In₃PAsSb (Pm, No. 6), uniaxial strain ε = -2.4% along [100] by DFT-PBEsol → V/N 29 Å3/atom
AgC₄As₃ (Ima2, No. 46) by rev-vdW-DF2 → N(E) within ~0.4 eV of EF 0.260 states/eV per atom
Fe₁₀CoPd (C2/m, No. 12), uniaxial strain ε = -2% along [010] by EAM (force field) → V/N 12 Å3/atom
Sn₃GeTe₄ (P2/c, No. 13), uniaxial strain ε = +3% along [001] by DFT-PBEsol → V/N 30 Å3/atom
Hf₂Ti₂IrCu (P4/mmm, No. 123), -3.6% biaxial strain parallel to (001), zero out-of-plane strain by vdW-DF-C09 → N(E) within ~0.2 eV of EF 0.469 states/eV per atom
ZrRh₆Al (P4/mmm, No. 123) by DFT-PBEsol → E_form -0.6 eV atom⁻¹
Mn₂FeNi₉ (P3̄m1, No. 164) by r2SCAN+rVV10 → net magnetic moment μ 1.4 μ_B/atom
TaPt3 (Pm-3m) by DFT (LDA) → bulk modulus B 314 GPa
NbMo₂CrN₄ (P3m1, No. 156), P3m1 ordering, 4% unlike pairs by DFT (r2SCAN) → N(E) within ~0.4 eV of EF 0.539 states/eV per atom, total energy with respect to the P3m1 configuration with 9% unlike-atom pairs -2.401 meV atom⁻¹
PbCrF₆ (R3̄, No. 148) by MS-B86bl → N(E) within ~0.2 eV of EF 0.787 states/eV per atom, spin polarization near the Fermi level 100 %, maximum site-projected spin moment 2.028 μB
TiRuFe2 (P4/mmm) by revTPSS (remark: not the ground state) → N(E) within ~0.2 eV of EF 0.981 states/eV per atom, ⟨vF⟩ 3.026 10⁵ m/s, spin polarization near the Fermi level -8.25 %, maximum site-projected spin moment 2.488 μB
SrAuGa6 (P4/mmm) by hybrid DFT (HSE06) → calculated energy gap 0.0 eV
Zn₂Ge (Fm3̄m, No. 225) by MACE-MPA-0 (machine-learned potential) → min. optical phonon freq. at Γ (imag. as negative) 118.2 cm-1
MgHfPtZn (P4₂/mmc, No. 131) by mBEEF → N(E) within ~0.2 eV of EF 0.433 states/eV per atom
Mg2Al2S3Te2 (P-3m1) by r2SCAN+D3(BJ) → E_form -1.2 eV atom⁻¹
Cs₂CuAsCl₆ (Fm3̄m, No. 225) by MACE-MPA-0 (machine-learned potential) (remark: doubtful: it relaxed to a cell whose proportions differ from the given one's by over 8%) → E_form -1.3 eV atom⁻¹
Zr₂NiAs₂ (P6₃/mmc, No. 194) by MS-PBEl → E_form -1.1 eV atom⁻¹
RuIrNi4Al2C (P4/mmm) by DFT (r2SCAN) → V/N 12 Å3/atom
Zr₂PtS₄Se₂ (Cm, No. 8) by rev-vdW-DF2 → V/N 22 Å3/atom
NaSr₂Fe₂N₃ (C2/c, No. 15), uniaxial strain ε = -4.5% along [100] by hybrid DFT (HSE06) → calculated energy gap 1.7 eV
MoO₃ (Cmcm, No. 63), +0.8% equibiaxial strain in (100) by r2SCAN+rVV10 → energy difference ΔE with respect to the unstrained lattice 0.737 meV atom⁻¹, avg. in-plane stress (+ = tension) 1.650 GPa
CdI2-type SiS2 (P-3m1) by DFT (r2SCAN) → harmonic average of the effective mass of holes over crystal directions 0.477 mₑ
Ca₂VO₄ (Pbam, No. 55), ferromagnetic order by r2SCAN+SOC → net magnetic moment μ 0.1 μ_B/atom
RbLaS₂ (P6₃/mmc, No. 194) by hybrid DFT (HSE06) → calculated energy gap 3.6 eV; vs lab value: RbLaS2 (R-3m): band gap = 3.84 eV (doped, band edge in photoluminescence excitation)
Na₃Ag₃Bi₂ (R3̄m, No. 166) by evGW@r2SCAN → photon energy at which the absorption coefficient reaches 10 μm⁻¹ 1.056 eV, optical reflectivity at a wavelength of 589 nm 56.23 %, real refractive index (589 nm) 3.822, extinction coefficient κ (λ = 589 nm) 3.417, real refractive index (193 nm) 0.873, extinction coefficient κ (λ = 193 nm) 1.579
Mg₅BeS₃Se₃ (P3m1, No. 156) by SCAN (remark: doubtful: it includes the strain energy of another functional's geometry) → E_form -1.4 eV atom⁻¹
wurtzite InSb (P6₃mc, No. 186) by hybrid DFT (HSE06) → V/N 35 Å3/atom; vs lab value: InSb (F-43m): volume = 34.12 Å³/atom (diffraction)
CdCr2GeO6 (R3) by DFT (r2SCAN) → C44 94.94 GPa, maximum site-projected spin moment 2.621 μB, Poisson's ratio νH in the Hill approximation 0.305, longitudinal sound velocity vl (polycrystalline) 7.385 km/s, aggregate shear-wave velocity VS 3.911 km/s, elastic-constant Debye temperature TD 596.3 K
MgScInSiO6 (R3), on the lattice of MgAlInSiO6 by HSE12s → calculated energy gap 5.9 eV
Bi₂S₃ (R3̄m, No. 166) by DFT (r2SCAN) → crystallographic density Dx 6.961 g/cm³, mean NN distance 2.753 Å, length of lattice vector a 3.950 Å, c 27.23 Å, S-site bond length averaged over the 6 nearest neighbours 2.765 Å; vs lab value: Bi2S3 (bismuthinite, Pnma): density = 6.8 g/cm³ (specific gravity of mineral)
Cd₂TaN₃ (C2/m, No. 12), +2.4% strain along the [100] axis, no transverse cell relaxation by hybrid DFT (HSE06) (remark: doubtful) → harmonic average of the effective mass of holes over crystal directions 0.586 mₑ
C₄N₅S₃ (P1̄, No. 2) by MS-PBEl → N(E) within ~0.4 eV of EF 0.184 states/eV per atom